[BEEF-vdW, with its ensemble's spread] orthorhombic MoPt [Pmma]: formation energy per atom = -0.3 eV/atom
[vdW-DF3-opt2] BeI2 [I41/acd]: formation energy per atom = -0.6 eV/atom; vs expt.: BeI2 (phase not stated): formation enthalpy -192.5 kJ/mol, or -0.665 eV/atom (298.15 K)
[DFT-LDA] α-Bi2O2(SeO3): formation energy per atom = -1.4 eV/atom; vs expt.: formation enthalpy -902.5 kJ/mol (298.15 K, determinations scatter widely, none recommended, solution calorimetry)
[DFT (PBE)] tetragonal Na2Ti2Sb2O [I4/mmm]: formation energy per atom = -1.1 eV/atom
[RPA] tetragonal Heusler Rh2FeSn, on the r2SCAN structure (remark: from white Sn): formation energy per atom = -0.5 eV/atom
[r2SCAN+D4] Nd10OSe14 [I41/acd]: formation energy per atom = -2.3 eV/atom
[r2SCANh] monoclinic OsGe2 [C2/m]: formation energy per atom = -0.1 eV/atom
[BEEF-vdW] spinel Ag2MoO4: formation energy per atom = -1.2 eV/atom; vs expt.: formation enthalpy -838.2 kJ/mol, or -1.241 eV/atom (powder, 298.15 K, solution calorimetry)